| Crystal | Symmetry | Case | Theory | Remark | Result | experimental value |
|---|---|---|---|---|---|---|
| rhombohedral FeF3 | R-3c | - | r2SCAN meta-GGA | not the ground state; doubtful | largest atomic spin magnetic moment 4.328 μB | ordered moment = 4.45 μB (rhombohedral, for Fe, neutron diffraction) |
| zinc-blende ZnS | F-43m | (110)-oriented surface, 7.7-Å-thick slab | PBEsol+D3 | - | electron affinity (EA) 3.38 eV | electron affinity = 3.8 eV ((110) face, photoemission ionisation energy minus band gap) |
| cubic LaH2 | - | (110)-oriented surface, 4.0-Å-thick slab | revPBE+D3(BJ) | - | specific surface energy 1.13 J m-2 | - |
| Fe2CoPd | P4/mmm | (110)-oriented surface, 5.8-Å-thick slab | DFT (PBE) | - | mean nearest-neighbour distance 2.468 Å; distance between the top and bottom atomic planes of the slab 3.950 Å; minimum interatomic distance 2.380 Å | - |
| NaInS2 | R-3m | (11-20)-oriented surface, 5.7-Å-thick slab | DFT (PBE) | - | calculated direct band gap 1.407 eV | - |
| Sb4Se3Te3 | - | nanosheet | r2SCAN+D3(BJ) | doubtful | VBM depth below vacuum 5.15 eV | - |
| LuFe2 | Fd-3m | neutral H interstitial defect, supercell of 24 atoms | r2SCAN meta-GGA | - | density of states within about 0.4 eV of the Fermi energy 0.626 states/eV per atom; spin polarisation in the vicinity of the Fermi level -33.04 %; net spin magnetization integrated over the cell 27.98 μB; largest atomic spin magnetic moment 2.389 μB | - |
| Nb2V2CN3 | Imm2 | - | DFT (PBEsol) | - | unit cell dimension a 2.867 Å; length of lattice vector b 10.97 Å; c-axis lattice parameter 4.932 Å; crystallographic density D_x 7.313 g/cm3; mean nearest-neighbour distance 2.102 Å; minimum interatomic distance 2.088 Å | - |
| TaS2 | R-3m | nanosheet, 4 layers thick | vdW-DF-cx | - | density of states within about 0.2 eV of the Fermi energy 0.492 states/eV per atom | - |
| CdZn2S2Se | F222 | - | GLLB-SC | - | calculated bandgap 2.33 eV | - |
| pyrite-type PtSb2 | Pa-3 | - | PET-OMat-S (machine-learned potential) | - | E_form -0.45 eV atom⁻¹ | formation enthalpy = -161 kJ/mol (at 298 K, by direct synthesis calorimetry) |
| In2Ga3Sb5 | C2 | Si atom occupying a Ga lattice site (site 2 of 2), 1 in every 9 substituted | DFT (PBE) | - | calculated ε(lowest unoccupied) − ε(highest occupied) 0.000 eV | - |
| GaIn3O6 | Pm | - | DFT (PBEsol) | - | cell volume per atom 12.5 Å3/atom | - |
| Hf3Rh3SiGe2 | P-6 | - | MACE-MPA-0 (machine-learned potential) | - | bulk modulus B_0 181 GPa | - |
| Mg2CdHg2S2Te3 | Cm | (010)-oriented surface, 6.5-Å-thick slab | r2SCAN meta-GGA | - | VBM depth below vacuum 5.71 eV | - |
| ZnHgSTe | P3m1 | (11-20) surface, 4.3 Å film | DFT (PBE) | - | electron affinity (EA) 3.75 eV | - |
| AlBN2 | R3m | (11-20)-oriented surface, 8.5-Å-thick slab | HSE06@PBE | - | calculated direct band gap 3.838 eV | - |
| Bi2Te3 | R-3m | nanosheet, 2 layers thick | vdW-DF-cx | - | VBM depth below vacuum 4.98 eV | Bi2Te3 (R-3m): ionisation energy = 5.3 eV (photoemission threshold) |
| Pb5S4Se | C2/m | - | DFT (PBE) | - | calculated width of the largest electronic gap close to E_F 0.276 eV; calculated ε(lowest unoccupied) − ε(highest occupied) 0.276 eV | - |
| In2Sc3GaN6 | Cm | - | DFT (PBEsol) | - | average distance d_avg from Ga to the 4 nearest atoms 2.002 Å; average distance d_avg from Sc to the 4 nearest atoms 2.096 Å | - |
| Nb2WMo3 | Cmm2 | - | PET-OMat-S (machine-learned potential) | - | lowest optical-branch frequency at the BZ center (negative for an imaginary mode) 62.44 1/cm | - |
| Ca2Pt3O8 | R-3m | - | DFT-LDA | - | unit cell dimension a 6.192 Å; c-axis lattice parameter 15.02 Å | a = 6.196, c = 15.404 Å (diffraction) |
| Ga3Al2Sb5 | - | (11-20)-cut slab, around 9 Å thick, {110} surface in the parent cubic setting, substitutional As on the outermost Sb sites | DFT (PBE) | - | electron affinity (EA) 4.10 eV | - |
| ZrS2 | - | nanosheet | DFT (PBE) | - | electron band mass 0.50 m_0 | - |
| GeSb2Se4 | R3m | S atom occupying a Se lattice site (next to 6 Sb), 1 in every 16 substituted | DFT-LDA | doubtful: it includes the strain energy of another functional's geometry | substitution energy E_sub -0.17 eV | - |
| CsI3 | Pnma | Ba substituting for Cs, 25% Ba | HSE06@PBE | - | calculated width of the largest electronic gap close to E_F 2.069 eV; calculated ε(lowest unoccupied) − ε(highest occupied) 1.300 eV; net spin magnetization integrated over the cell 1 μB; largest atomic spin magnetic moment 0.261 μB | undoped CsI3 (Pnma): band gap = 1.79 eV (single crystal) |
| Mo4SSe7 | P3m1 | Al atom occupying a Mo lattice site (site 2 of 4), 1 in every 12 substituted | PET-OMat-S+D3(BJ) (machine-learned potential) | - | substitution energy E_sub 2.35 eV | - |
| Zn3Si2GeN6 | P31m | Ga atom occupying a Si lattice site, 1 in every 6 substituted | DFT (PBE) | - | unit cell dimension a 5.417 Å; c-axis lattice parameter 5.311 Å; average nearest-neighbor distance at the 4-coordinate dopant site 1.999 Å; atomic volume change ΔΩ/Ω_0 0.783 % | - |
| alpha-PbF2 | - | - | HSE06@PBE | - | calculated width of the largest electronic gap close to E_F 5.544 eV; calculated ε(lowest unoccupied) − ε(highest occupied) 5.544 eV | PbF2 (CaF2 type, Fm-3m): band gap = 5.0 eV (approximate) |
| cubic Mn3Ga | Fm-3m | (110) surface, 4.0 Å film | DFT (PBEsol) | not the ground state; doubtful | mean nearest-neighbour distance 2.311 Å; distance between the top and bottom atomic planes of the slab 2.847 Å; minimum interatomic distance 2.238 Å | - |
| CoNi2Al3 | P-3m1 | (10-10)-oriented surface, 17.5-Å-thick slab | r2SCAN+rVV10 | - | calculated bandgap 0.00 eV | - |
| double perovskite Ba2NaOsO6 | - | Rb atom occupying a Ba lattice site, 1 in every 8 substituted | DFT (PBE) | - | largest atomic spin magnetic moment 0.000 μB | - |